Computed values

LiSnAs (R$\bar{3}$m)
functional: BEEF-vdW
atomic volume: 23.6 Å³ per atom

Cr$_{3}$Si (Fm$\bar{3}$m), +1.6% [001] uniaxial strain
functional: LDA
remark: doubtful; without LO-TO splitting
highest-frequency Γ mode without LO–TO splitting: 405 1/cm

ScNi$_{4}$Al (Cmmm)
functional: HSE06
softest optical mode frequency at q = 0 (negative if unstable): 88.53 1/cm

CsCl-type RhAl
functional: r2SCAN
electronic density of states near the Fermi level (within about 0.4 eV): 0.309 states/eV per atom

Cs$_{2}$Na$_{2}$STe (P4mm)
functional: PBEsol
C$_{13}$: 14.58 GPa
C$_{33}$: 29.86 GPa
C$_{44}$: 7.76 GPa
Poisson's ratio (Voigt–Reuss–Hill average): 0.284
aggregate compressional wave velocity V$_{P}$: 2.879 km/s
polycrystalline transverse sound velocity: 1.581 km/s

Ga$_{2}$Al$_{3}$N$_{5}$ (Imm2)
functional: PBEsol
formation energy: -1.15 eV/atom

GeSi$_{5}$ (P2/m)
functional: LDA
formation energy: 0.01 eV/atom

YNi2 (Fd-3m), on the lattice of CmNi2
functional: LDA (VWN)
electronic density of states near the Fermi level (within about 0.2 eV): 0.504 states/eV per atom
maximum local spin moment: 0.000 μ_B

ScLiO2 (R-3m)
functional: PET-OMat-S (machine-learned potential)
softest optical mode frequency at q = 0 (negative if unstable): -207.5 1/cm

NbRu$_{2}$Pt (P4/mmm)
functional: PBEsol
atomic volume: 14.5 Å³ per atom

CuGa$_{2}$S$_{4}$ (I$\bar{4}$)
functional: HSE06
remark: doubtful: the run may have ended in a false, metastable or unconverged electronic or spin state
calculated energy band gap: 0.00 eV

Co$_{2}$AlSi (Fm$\bar{3}$m)
functional: MACE-MPA-0 (machine-learned potential)
remark: without LO-TO splitting
highest-frequency Γ mode without LO–TO splitting: 362 1/cm

tetragonal AgGaS$_{2}$, biaxially strained by +1.5% in the (110) plane
functional: HSE06
length of lattice vector a: 5.777 Å
lattice constant c: 10.62 Å
density: 4.531 g/cc
mean nearest-neighbour distance: 2.367 Å
shortest Ag–X distance (X in the first shell): 2.574 Å
longest Ag bond length in the first coordination shell: 2.598 Å
measured: unstrained AgGaS2 (chalcopyrite, I-42d): a = 5.755, c = 10.28 Å (298 K), density 4.72 g/cm³ (X-ray)

MgCu$_{3}$S$_{2}$Te$_{2}$ (R3m)
functional: PBEsol
atomic volume: 21.6 Å³ per atom

Hf3ZrN2 (Amm2)
functional: HSE06
formation energy: -1.30 eV/atom

Hf$_{2}$TiMnAl$_{3}$ (P6mm)
functional: PBEsol+DMFT
largest persistent d-electron local moment in the paramagnet: 2.023 μ_B
largest instantaneous d-shell moment m$_{inst}$: 2.767 μ_B

Ti$_{2}$Mo$_{2}$C$_{3}$ (C2/m)
functional: PBEsol
remark: without LO-TO splitting
highest-frequency Γ mode without LO–TO splitting: 733 1/cm

VNi$_{5}$ (P$\bar{6}$2m)
functional: vdW-DF-cx
formation energy: -0.16 eV/atom

AgHg2BSe4 (Pmn21)
functional: BEEF-vdW
atomic volume: 25.7 Å³ per atom

Mo$_{3}$Te$_{5}$Se (R3)
functional: rVV10
G$_{Hill}$: 21.78 GPa
isotropic Young's modulus in the Voigt–Reuss–Hill (VRH) scheme: 55.32 GPa
C$_{11}$: 117.5 GPa
C$_{12}$: 28.98 GPa
C$_{13}$: 22.54 GPa

CdInSbS (R3m)
functional: PBEsol
atomic volume: 29.7 Å³ per atom

Nb$_{2}$MoS$_{6}$ (Cm)
functional: optB88-vdW
calculated energy band gap: 0.00 eV

SrAuSF (P4/nmm)
functional: BEEF-vdW
electron effective mass m*: 0.33 m0

MgLu3O (Pm-3m), +3% biaxial strain in the (111) plane
functional: PET-OMAD-S (machine-learned potential)
remark: without LO-TO splitting
highest-frequency Γ mode without LO–TO splitting: 320 1/cm

1T-TiS$_{2}$, sheared by +2.25% between the [11$\bar{2}$0] and [1$\bar{1}$00] axes
functional: GFN1-xTB (tight binding)
softest optical mode frequency at q = 0 (negative if unstable): 219.6 1/cm

PtTe3 (P4/mmm)
functional: SCAN
atomic volume: 25.2 Å³ per atom

LaScIn$_{2}$O$_{6}$ (R$\bar{3}$), -1.6% [11$\bar{2}$0] uniaxial strain
functional: PBEsol
atomic volume: 14.9 Å³ per atom

Sc$_{2}$Zr$_{2}$Ag (I4/mmm)
functional: TM
remark: doubtful: it includes the strain energy of another functional's geometry
formation energy: -0.08 eV/atom

PtSTe (F$\bar{4}$3m)
functional: PBEsol
atomic volume: 24.7 Å³ per atom

CaSiN$_{2}$ (I$\bar{4}$2d), external pressure of 15 GPa
functional: PBEsol
atomic volume: 10.8 Å³ per atom
measured: CaSiN2 (Pbca) at ambient pressure: volume 12.11 Å³/atom (150 K, diffraction)

Al$_{4}$C$_{2}$SSe (I$\bar{4}$)
functional: PBEsol
low-frequency dielectric constant: 11.3

wurtzite BeO, -0.75% [0001] uniaxial strain
functional: WC
calculated direct band gap: 7.418 eV
measured: unstrained BeO (P63mc): band gap 10.5 eV